Computed values

With hybrid DFT (HSE06), we obtain for rhombohedral ScNbPd2Sn2 (R3m, #160) a calculated band gap of 0.69 eV. With hybrid DFT (HSE06), we obtain for trigonal Hf2(CN2)N2 (P-3m1, #164) a calculated band gap of 3.54 eV. Calculations on tetragonal Na2CdSnS4 (I-4, #82) with hybrid DFT (HSE06) yield a calculated band gap of 3.07 eV. With DD-RSH-CAM with spin-orbit coupling, we obtain for tetragonal CuCd2GaTe4 (I-4, #82) a calculated band gap of 1.42 eV. Calculations on monoclinic AgCd2InS4 (Cm, #8) with r2SCAN+rVV10 yield a calculated band gap of 0.57 eV. With r2SCAN+U+rVV10, we obtain for cubic In2V2O7 (Fd-3m, #227) a calculated band gap of 0.62 eV. Calculations on hexagonal InGaS3 (P61, #169) with r2SCANh yield a calculated band gap of 3.25 eV. Measurements on it find a band gap of 2.73 eV (imaging spectroscopic ellipsometry). Calculations on monoclinic Cd2V2O7 (C2/m, #12) with r2SCANh yield a calculated band gap of 3.76 eV. With DD-r2SCANH with spin-orbit coupling, we obtain for Ba2CaTeO6 (Fm-3m) a calculated band gap of 6.78 eV. With DD-RSH-CAM with spin-orbit coupling, we obtain for tetragonal ordered Ga0.75Al0.25P (I-42m, #121) a calculated band gap of 2.32 eV. With hybrid DFT (HSE06), we obtain for monoclinic GeSi2O6 (C2/c, #15) a calculated band gap of 6.63 eV. With DFT (r2SCAN), we obtain for monoclinic HfZr4C4 (C2/m, #12) a calculated band gap of 0.00 eV.